HfZr2CN2 (Imm2), (010) surface, 9.1 Å film / PBEsol / E_vac − EF 2.55 eV
IrNiGe2(100) surface (Pmn21, No. 31), 7.3 Å thick / PBE / mean density of states in a window of roughly ±0.2 eV centred on EF 0.603 states/eV per atom
Ba2NaAgCu2O4 (P-1, No. 2), neutral missing Cu atom (V_Cu) (8-fold site), simulation box of 30 atoms / PBE / calculated largest gap near EF 1.842 eV / calculated highest occupied to lowest unoccupied eigenvalue gap 0.000 eV
ordered GeS0.5Se0.25Te0.25 (Pm, No. 6) / rev-vdW-DF2 / formation enthalpy -0.25 eV/atom
MoSTe (R3m, No. 160), two-dimensional structure, layer count 1 / LDA (remark: doubtful) / CBM depth below vacuum 3.53 eV
CrSb2 (Pnnm) / PBEsol / mean density of states in a window of roughly ±0.2 eV centred on EF 0.551 states/eV per atom / spin polarization near the Fermi level -92.69 % / highest spin moment of any atom 2.011 μ_B; vs experimental value: ordered moment = 1.94 μB (marcasite/loellingite type, for Cr, 4 K, neutron diffraction)
hexagonal La2O3 (P-3m1, No. 164), neutral missing O atom (V_O) (6-fold site), simulation box of 30 atoms / PBEsol / average nearest-neighbor outward relaxation at the defect site 0.070 Å / maximum host-atom displacement 0.070 Å
CsYHgS3 (Cmcm) / MS2 (remark: doubtful: it includes the strain energy of another functional's geometry) / formation enthalpy -1.46 eV/atom
ordered CdSe0.5Te0.5(11-20) surface (P3m1, No. 156), 4.4 Å thick / HSE06@PBE / calculated lowest direct bandgap 2.934 eV
WMoS4, Se substituting for S (next to 1 Mo and 2 W) in a sheet, 1 in 24 / PBE (remark: doubtful) / ionization potential 5.66 eV
Hf4AlN3 (P63/mmc, No. 194), neutral missing N atom (V_N) (site 1 of 2), 48-site supercell, all Δμ = 0 relative to the elemental phases / PBE / ΔEf 3.75 eV
L10 NiPt(110) surface, 13.3 Å thick / PBEsol / E_vac − EF 5.43 eV
CaCu2Si2 (I4/mmm), (100) surface, 4.1 Å film / PBE / mean density of states in a window of roughly ±0.2 eV centred on EF 0.576 states/eV per atom
Lu(0001) surface (P63/mmc, No. 194), 16.4 Å thick / MS2 / calculated bandgap 0.00 eV; vs experimental value: bulk Lu (P63/mmc): band gap = 0 eV (a metal, no gap)
half-Heusler ZrPtSn(110) surface, 6.8 Å thick / r2SCAN / E_vac − EF 4.21 eV
SrAg2Si2 (I4/mmm, No. 139) / PBE / calculated bandgap 0.00 eV
WTeO6(10-10) surface (R-3, No. 148), 5.9 Å thick / r2SCAN / calculated bandgap 2.38 eV
Al2PAs (R3m), (11-20) surface, 7.9 Å film / PBE / ionization potential 5.60 eV
GeSb2STe3, two-dimensional structure / LDA (remark: doubtful) / ionization potential 5.12 eV
Ga2AlP3(100) surface (I-4m2, No. 119), 3.9 Å thick / PBE+D3 (remark: doubtful: it includes the strain energy of another functional's geometry) / surface energy γ 0.84 J m⁻²
ordered Sn0.75Ge0.25O2 (P2, No. 3), In at the Sn position (In_Sn) (site 1 of 3), 1/6 substitution / PBE+D3 / calculated largest gap near EF 1.141 eV / calculated highest occupied to lowest unoccupied eigenvalue gap 0.000 eV
antifluorite K2S(111) surface, 8.6 Å thick / LDA / ionization potential 3.08 eV
TiIrO4 (P-421m, No. 113), neutral missing Ti atom (V_Ti), simulation box of 24 atoms / vdW-DF-cx / mean density of states in a window of roughly ±0.4 eV centred on EF 0.552 states/eV per atom
ilmenite-type MgGeO3 (R-3) / PBEsol (remark: doubtful: it includes the strain energy of another functional's geometry) / formation enthalpy -2.26 eV/atom; vs experimental value: MgGeO3 (phase not stated): formation enthalpy = -2.5046 eV/atom (298 K)
GaAlSbBi (P3m1, No. 156), +0.75% biaxial strain in the (0001) plane, indexed on the ordered cell / PBE / lattice parameter along the a axis 4.494 Å / length of lattice vector c 7.337 Å
MnO (R-3m, No. 166) / LDA+U / highest spin moment of any atom 4.167 μ_B; vs experimental value: ordered moment = 4.61 μB (for Mn, 2 K, neutron powder diffraction)
MoGeSi(110) surface (I4mm, No. 107), 11.6 Å thick / PBE / surface energy γ 1.91 J m⁻²
Ge3Si3C2 (P3m1), Al substituting for Ge (next to 1 Ge and 3 Si), 1 in 12 / vdW-DF-cx (remark: doubtful: it includes the strain energy of another functional's geometry) / substitution energy E_sub 0.37 eV
Cu2CoO3 (Pmmn, No. 59) / LDA+U (remark: not the ground state; doubtful) / net magnetic moment μ 0.18 μ_B/atom
CsSrCl3(110) surface (Cmcm, No. 63), 12.4 Å thick / PBEsol / ionization potential 6.70 eV
NbMnC (Pnc2) / PBEsol / mean density of states in a window of roughly ±0.4 eV centred on EF 0.703 states/eV per atom / spin polarization near the Fermi level 17.89 % / highest spin moment of any atom 1.481 μ_B
Heusler LiNi2Sn(110) surface, 10.6 Å thick / PBE / mean density of states in a window of roughly ±0.2 eV centred on EF 0.666 states/eV per atom